First-principles data

Formula  Symmetry  Case  experiment  Functional  Formation energy per atom [eV per atom]
Cs3LaCl6  R-3c  -  -  HSE06 hybrid DFT  -2.36
chalcopyrite AgGaS2  -  -  formation enthalpy = -302.8 kJ/mol (298 K, EMF)  r²SCANh  -0.67
Rb3Pd2Sc3Se10  C2/m  without spin polarization  -  r²SCAN+rVV10  -1.30
EuH2S2  R-3m  -  -  r²SCAN+rVV10  -0.92
Na3NiFe2O6  C2/m  -  -  r²SCAN+U  -1.64
LaBC8  C2/m  -  -  GGA-PBE  -0.09
SrZnAl2Si  I4mm  -  -  GGA-PBE  -0.31
orthorhombic BaF2  -  -  BaF2 (Fm-3m): formation enthalpy = -1207.6 kJ/mol (298 K)  r²SCAN0  -4.25
CuS2  P4_2/mnm  -  -  r2SCAN meta-GGA  -0.11
KBrF4  I4/mcm  -  formation enthalpy = -967.4 kJ/mol, or -1.671 eV/atom (quoted from Shagalov's 2010 dissertation)  PBE0  -1.64
Sc5Pb3C  P6_3/mcm  -  -  GGA-PBE  -0.52
CdInI3  Cmcm  -  -  r2SCAN meta-GGA  -0.63
Bi4Si3O12  I-43m  no spin  -  r2SCAN meta-GGA  -2.02
NaHfTaWO8  I-4  -  -  r2SCAN meta-GGA  -2.85
PbSO3  P21/m  -  PbSO3 (phase not stated): formation enthalpy = -669.9 kJ/mol (298 K)  r²SCANh  -1.39
ThNF  F-43m  -  -  r2SCAN meta-GGA  -3.04
Na4CuAgAs2  C2/m  -  -  r2SCAN meta-GGA  -0.47
antifluorite Li2S  Fm-3m  -  formation enthalpy = -441.4 kJ/mol (298.15 K)  r2SCAN meta-GGA  -1.52
AlB2-type HfB2  P6/mmm  -  formation enthalpy = -336.2 kJ/mol, or -1.161 eV/atom (hexagonal)  r2SCAN meta-GGA  -1.07
Sr3CaHfO6  R-3c  -  -  r2SCAN meta-GGA  -3.28
GeO2  Cmc2_1  -  GeO2 (phase not stated): formation enthalpy = -560.8 kJ/mol  r2SCAN meta-GGA  -1.73
CoAuO2  R-3m  -  -  r²SCAN+rVV10  -0.97
Ca2MnO2(OH)3  P-1  -  -  r²SCAN+U+rVV10  -2.15
Mg3Ni2Al2O8  C2/m  -  -  GGA-PBEsol  -2.29